HoWO4Br (P-1); hybrid DFT (HSE06) (remark: 4f levels left out); theoretical smallest direct gap: 3.95 eV; theoretical band gap in the presence of spin-orbit coupling: 3.63 eV
C12As4N12BrF31 (P1); HSE06+D3; theoretical smallest direct gap: 4.94 eV; theoretical band gap in the presence of spin-orbit coupling: 4.85 eV; volumetric mass density: 2.54 g/cm3; formation energy ΔEcp relative to the most competing phases: 148 meV atom⁻¹
orthorhombic Cd2BeSe3 (Cmc21, No. 36); hybrid DFT (HSE06); theoretical smallest direct gap: 2.38 eV
orthorhombic SnO2 (Pbca, No. 61); HSEsol; theoretical smallest direct gap: 3.28 eV; theoretical band gap in the presence of spin-orbit coupling: 3.28 eV; volumetric mass density: 6.78 g/cm3; formation energy ΔEcp relative to the most competing phases: 61 meV atom⁻¹ [measured: SnO2 (P42/mnm): band gap = 3.6 eV (300 K, optical), density = 7 g/cm³ (288 to 298 K); SnO2 (phase not stated): band gap = 3.5 eV (before swift heavy ion irradiation)]